First-principles data

Formula, Symmetry, Case, Theory, ε_∞ (IPA), lab value
Ba2SbBSe5, C2, "gap: HSE06, wavelength: 589, thickness: 500", r²SCAN+rVV10 with independent particles and HSE06's gap, 5.84, -
CaCdB2O5, Pc, "gap: HSE06, wavelength: 589, thickness: 500", r²SCAN with independent particles and HSE06's gap, 2.96, -
MoNICl2, P-1, "gap: HSE06, wavelength: 589, thickness: 500", r²SCAN+D4 with independent particles and HSE06's gap, 6.88, -
Na2MgF4, Pbam, "gap: HSE06, wavelength: 589, thickness: 500", r²SCAN with independent particles and HSE06's gap, 1.80, -
KFeO2, Pna2_1, "gap: own, wavelength: 589, thickness: 500", r²SCAN+U with independent particles and r²SCAN+U's gap, 3.65, -
LuInN2, R-3m, "gap: HSE06, wavelength: 589, thickness: 500", r²SCAN with independent particles and HSE06's gap, 7.10, -
GePO2F5, C2, "gap: HSE06, wavelength: 589, thickness: 500", r²SCAN with independent particles and HSE06's gap, 1.99, -
GeSiP2, R3m, "gap: HSE06, wavelength: 589, thickness: 500", r²SCAN with independent particles and HSE06's gap, 8.83, -
Ag2PdCl6, P-31m, "gap: own, wavelength: 1100, thickness: 500", r²SCAN with independent particles and r²SCAN's gap, 16.80, -
Cs2KMoF6, Fm-3m, "gap: HSE06, wavelength: 589, thickness: 500", r²SCAN with independent particles and HSE06's gap, 2.33, -
M-type LuTaO4, C2/c, "gap: HSE06, wavelength: 589, thickness: 500", r²SCAN with independent particles and HSE06's gap, 4.27, "LuTaO4 (M'-type fergusonite, P2/a, P2/c): electronic permittivity = 4.18 (ceramic, 300 K, infrared reflectivity fit)"
CdGeP2, Pna2_1, "gap: HSE06, wavelength: 589, thickness: 500", r²SCAN+D4 with independent particles and HSE06's gap, 9.66, "CdGeP2 (chalcopyrite, I-42d): electronic permittivity = 9.85"
Mg2CoH5, I4mm, "gap: HSE06, wavelength: 589, thickness: 500", r²SCAN+rVV10 with independent particles and HSE06's gap, 6.01, -